Simulation summary

Compound  Space group  System  Functional  Remark  Result  experiment
Pd5AuSn3  P63/mcm  under 5 GPa pressure  r²SCAN  -  volumetric change -3.082 %  -
MnNi7  Cmmm  in the unit cell of MnPd7  PBEsol+DMFT  -  max. long-lived d moment (PM state) 4.063 Bohr magnetons; largest unscreened (instantaneous) d-shell local moment 4.139 Bohr magnetons  -
PbHSeBr  P63mc  -  r²SCAN  -  bulk modulus K 15 GPa  -
La2TaNbO8  C2  +1.6% (100) biaxial strain  PBEsol  -  m_h* (harmonic average over directions) 1.849 m0  -
wolframite-type NiMoO4  P2/c  at 20 GPa  mTASK  -  highest spin moment of any atom 1.670 Bohr magnetons  NiMoO4 (C2/m) at ambient pressure: ordered moment = 1.45 μB (for Ni, 1.5 K, neutron powder diffraction)
Ga5P3As2  C2  strained +2.25% in shear between [010] and [001]  HSE06  -  calculated lowest direct bandgap 2.047 eV; energy relative to the unstrained structure 2.260 meV/atom; shear stress 1.506 GPa  GaP0.6As0.4 (alloy, F-43m): smallest direct gap = 2.16 eV (polycrystal, 1e+17 carriers per cm³, 300 K, electroreflectance)
Zr2Ti3Ge4  P21/c  +1.6% (001) biaxial strain  PET-OMat-S (machine-learned potential)  -  energy relative to the unstrained structure 7.356 meV/atom; avg. in-plane stress (+ = tension) 4.157 GPa  -
Ti6Sc2N  P-3m1  -  r²SCAN  doubtful: the average over energy may be far from the value at the Fermi level itself, and can even change the other way  DOS within ~0.2 eV of E_F 0.952 states/eV per atom  -
Mo3Co3Pt2  Pmm2  -  AM05  -  DOS within ~0.2 eV of E_F 1.050 states/eV per atom; spin polarization near the Fermi level -34.06 %; highest spin moment of any atom 1.652 Bohr magnetons  -
Rb2BaCd2Se4  C2/m  -  PET-OMat-S (machine-learned potential)  -  bulk modulus K 15 GPa  -
Hf3ZrO8  P-4m2  -1% (110) biaxial strain  optB88-vdW  -  calculated band-gap energy 4.20 eV  -
Mn7Fe  I4/mmm  -  PBEsol  -  magnetic moment per atom 0.04 μ_B/atom  -
Ca5Al4Sn  P4/mmm  -  r²SCAN  -  V/N 26.1 Å³ per atom  -
Fe4InGaN2  P-6m2  -  PBEsol  -  heat of formation -0.11 eV per atom  -
ReTi2S2Se4  P3m1  -  r²SCAN+rVV10  -  DOS within ~0.2 eV of E_F 0.396 states/eV per atom  -
NiAg2CuO4  P2/m  -1% (001) biaxial strain  PBEsol  doubtful  V/N 11.2 Å³ per atom  -
MgPd3  P63/mmc  -  PBEsol  -  DOS within ~0.2 eV of E_F 1.066 states/eV per atom; G_Hill 36.62 GPa; modulus of elasticity (Hill average) 101.5 GPa; elastic stiffness c11 197.3 GPa; elastic stiffness c12 142.3 GPa; elastic stiffness c13 105.6 GPa  -
SrCu2GeSb2  P-3m1  on the lattice of SrCu2SnSb2  PET-MAD-S 1.6 (machine-learned potential)  -  G_Hill 15.76 GPa; modulus of elasticity (Hill average) 41.65 GPa; elastic stiffness c11 79.44 GPa; elastic stiffness c12 49.69 GPa; elastic stiffness c13 19.03 GPa; elastic stiffness c33 44.91 GPa  -
AuCu I  -  ε_[110] = +1.6%, uniaxial  HSE06  -  DOS within ~0.2 eV of E_F 0.246 states/eV per atom  -
KLaSn2O6  I-42m  -1% (001) biaxial strain  HSE06@PBE  -  calculated band-gap energy 3.51 eV  -
ZrTeFI  P1  -  HSE06+D3  -  volumetric mass density 5.953 g/cc; mean nearest-neighbor separation 2.608 angstrom; lattice parameter along the a axis 7.866 angstrom; cell parameter along the b axis 7.888 angstrom; lattice constant c 8.822 angstrom  -
CaZr2Mo  P4/mmm  -  AM05  -  DOS within ~0.2 eV of E_F 0.968 states/eV per atom; mean magnitude of the group velocity on the Fermi surface 2.458 10⁵ m/s  -
MnCoPtAl  F-43m  -  PBEsol  -  V/N 12.9 Å³ per atom  -
Ba2SrAl2SnO9  P-3m1  +2.25% (0001) biaxial strain  PET-OMat-S (machine-learned potential)  -  V/N 13.2 Å³ per atom  -
YbCo2Ga2  I4/mmm  -  MN12-SX  4f levels left out  calculated band-gap energy 0.00 eV  -
SrZrIrAl  F-43m  -  PBEsol  doubtful  average electronic part of the relative permittivity 28.23; isotropically averaged refractive index n(λ → ∞) 5.313  -
ScB3N4  Cm  -  PET-OMat-S (machine-learned potential)  -  heat of formation -0.99 eV per atom  -
CaTeSe2  P4mm  -  PET-OMat-S (machine-learned potential)  -  minimum optical phonon frequency ω_min at the Γ point (imaginary modes negative) 13.59 cm⁻¹  -
Ti2Pt3Ni3  Pmmm  ε_[010] = -1%, uniaxial  PBEsol  -  energy relative to the unstrained structure 1.113 meV/atom; axial stress under uniaxial loading (tensile positive) -2.461 GPa  -
Ni2RuAl4  R3m  -  r²SCAN+rVV10  -  heat of formation -0.19 eV per atom  -
In7N3Sb2As2  P1  -  r²SCAN  doubtful: a label or description may not fit the structure that was computed  first-shell In bond distance (max.) 2.770 angstrom  -
anti-Ruddlesden–Popper Ca4As2O  I4/mmm  -  GLLB-SC  -  m_h* (harmonic average over directions) 0.432 m0  -